Benchmark for ScPdSi (Pnma)

Band gap: calculated: hybrid DFT (HSE06) 0.00 eV; PBEsol+DMFT 0.00 eV; r²SCAN+rVV10 0.00 eV; r²SCAN+SOC 0.00 eV; MS0 0.00 eV; DFT (PBEsol) 0.00 eV; MS1 0.00 eV; DFT (r2SCAN) 0.00 eV; DFT-LDA 0.00 eV | experiment: 0 eV (a metal, no gap)
Superconducting temperature: calculated: r²SCAN, by Allen and Dynes formula 3 K; DFT (r2SCAN) 2.6 K; r²SCAN, by McMillan's formula 2.9 K | experiment: 1.7 K (by resistivity and heat capacity, on a polycrystal)
Debye temperature: calculated: DFT (PBEsol) 409 K; PET-OMAD-S (machine-learned potential) 424.8 K; DFT (r2SCAN) 386 K | experiment: 354 K (orthorhombic TiNiSi type, calorimetric, heat capacity)